Computed values

## Mn2GaC MAX phase in P63/mmc
DFT (r2SCAN) results
maximum local magnetic moment: 2.38 μB
μ0M: 0.00 T
modulus of the electron spin polarization P(EF): 0.00 %
energetic preference for ferromagnetism over the lowest-lying alternative ordering: -21 meV per magnetic atom
observed: Mn2GaC (P63/mmc): ordered moment = 1.51 μB (film, 150 nm, for Mn, 300 K, neutron diffraction)

## iron(III) niobate in C2/m
r2SCAN+U results
mass per unit volume: 4.60 g/cm^3
E_compound − E_competing phases: -17 meV atom⁻¹